Simulation summary

formula  space group  system  theory  remark  result  lab value
In₃NP₂  P3m1  -  r2SCAN  -  unit cell dimension a 3.964 angstrom; lattice constant c 9.779 angstrom; crystal density 5.245 g/cm³; mean NN distance 2.362 angstrom; min. internuclear distance 2.170 angstrom  -
rock-salt NiO(110) slab  -  8.7 Å thick  SevenNet-0 (machine-learned potential)  -  surface energy 1.98 J/m²  -
Sc₂VN₃  -  (101̄0)-oriented slab, roughly 8 Å in thickness, corresponding to a {211} face of the cubic parent  HSE06+D3(BJ)-ATM  -  computed E_g 0.00 eV  -
Mg₂AlB₆  P6/mmm  neutral B-site vacancy (V_B) (site 1 of 2), 36-atom supercell, referenced to the pure elements  PET-MAD-S 1.6 (machine-learned potential)  -  defect formation enthalpy ΔH_f 2.54 eV  -
WAsBr  -  Te dopant on an As site (Te_As) in a sheet, in-plane ε_xx = ε_yy = +2%, 1/12 substitution  PBEsol  -  unit cell dimension a 3.305 angstrom; thickness t measured between outermost atomic centres 3.648 angstrom; average distance from the dopant site to its 3 nearest neighbors 2.734 angstrom; change in the in-plane area per atom 0.000 %  -
orthorhombic GeSe  -  2D sheet, layer count 2  LDA  -  computed E_g 0.69 eV  GeSe (Pnma): band gap = 1.26 eV (nanostructure, 4 layers, diffuse reflectance)
V₄Fe₄BiSb₃  P4̄3m  -  PBEsol  -  bulk elastic modulus 173 GPa  -
MoO₃  Ama2  -  PBE+D3(BJ)  -  static relative permittivity 10.3  MoO3 (Pnma): static permittivity = 17 (at 1 kHz)
Pb5S3Se2  C2/m  neutral Pb vacancy (site 2 of 3), 30-atom cell  SCAN  -  M_tot per cell 0.019 μB; largest on-site spin moment 0.001 μB  -
Sc₂CO(101̄0) slab  R3̄m  4.6 Å thick  r2SCAN  -  surface energy 2.77 J/m²  -
ZrSnSe₄  P2/m  -  PET-OMat-S (machine-learned potential)  doubtful: it includes the strain energy of another functional's geometry  formation energy from the elements -0.78 eV per atom  -
HfPt₃S₃Se₅  Pm  2D sheet, 1 ML  LDA  doubtful  E_vac − E_CBM 4.96 eV  -
Ti₂PBr  P6̄m2  Se dopant on a Br site (Se_Br), +2% biaxial strain in the (0001) plane (indexed on the ordered cell), 11.1% Se doping  PBE  -  average DOS within approximately ±0.4 eV of the Fermi level 0.876 states/eV per atom  -
Na4ZrCO6  C2  -  PBE  -  V/N 14.7 A^3/atom  -
Cs₄SnTe₄  P4̄3m  -  PET-OMAD-S (machine-learned potential)  -  V/N 49.0 A^3/atom  -
ordered W₀.₅Mo₀.₅N  Cmce  neutral N-site vacancy (V_N) (next to 4 Mo and 2 W), 32-atom host supercell  PBE  -  average DOS within approximately ±0.4 eV of the Fermi level 0.410 states/eV per atom  -
TaMo4  R-3m  (0001) surface, 18.2 Å film  PET-OMat-S (machine-learned potential)  -  surface energy 2.86 J/m²  -
ordered Al₀.₈₇₅In₀.₁₂₅P₀.₂₅As₀.₂₅Sb₀.₅  Cm  -  PBEsol  -  crystal density 4.033 g/cm³; mean NN distance 2.486 angstrom; unit cell dimension a 13.74 angstrom; unit cell dimension b 8.319 angstrom; lattice constant c 9.959 angstrom; angle between the a and c axes of the conventional cell 133.5 deg  -
rutile GeO₂  -  -  PBEsol  -  V/N 9.4 A^3/atom  volume = 9.20 Å³/atom (diffraction)
SnGe3  R3m  (11-20) surface, 6.3 Å film, hydrogen-capped  PBEsol  -  IP 4.60 eV  -
6H-PbI₂  P3m1  -  LDA  -  computed E_g 2.02 eV  PbI2 (hexagonal, P-3m1): band gap = 2.3 eV (300 K, direct)
Hf₂N₂O(101) slab  I4/mmm  7.4 Å thick  r2SCAN  -  surface energy 1.19 J/m²  -
SiGe  R-3m  C substituting for Ge, under -1% of biaxial strain in the (0001) plane ({111} on the underlying cubic axes), 1 in 14  GFN1-xTB (tight binding)  -  computed E_LUMO − E_HOMO 0.000 eV  -
InP(110) slab  -  8.3 Å thick  WC  -  computed E_g 1.28 eV  bulk InP (cubic (-43m), F-43m): band gap = 1.35 eV